tetragonal BrLaTe (space group P4/nmm, tetragonal) by GW (G0W0@HSE06) => calculated electronic band gap 1.4 eV
monoclinic Hf$_2$Na$_2$O$_5$ (space group C2/m, monoclinic) by HSE => calculated electronic band gap 5.1 eV
orthorhombic Fe$_2$MnSi$_3$ (space group Cmmm, orthorhombic) by r²SCAN => calculated electronic band gap 0.0 eV
Ga3P2As (space group C222) by r²SCANh => calculated electronic band gap 2.1 eV
trigonal BaS$_3$Sr$_2$ (space group P$\bar{3}$m1, trigonal) by PBE0 => calculated electronic band gap 3.9 eV
cubic Ru (space group Im$\bar{3}$m, cubic) by LDA (VWN) => calculated electronic band gap 0.0 eV [expt.: Ru (P63/mmc): band gap 0 eV (a metal, no gap)]
RuW3O8 (space group Immm) by HSE => calculated electronic band gap 0.0 eV
orthorhombic GaTiV$_6$ (space group Amm2, orthorhombic) by HSE => calculated electronic band gap 0.0 eV
cubic In$_6$O$_{12}$Sr$_4$Te (space group I$\bar{4}$3m, cubic) by r²SCAN => calculated electronic band gap 1.5 eV
trigonal CaMg$_2$Sb$_2$ (space group P$\bar{3}$m1, trigonal), at p = 6 GPa by HSE06@PBE => calculated electronic band gap 1.1 eV
tetragonal GeHg$_2$P$_4$Sn (space group I$\bar{4}$, tetragonal), at the lattice parameters of Hg$_2$SnSiP$_4$ by r²SCANh => calculated electronic band gap 0.9 eV
cubic HfO$_7$V$_2$ (space group Pa$\bar{3}$, cubic) by HISS => calculated electronic band gap 4.8 eV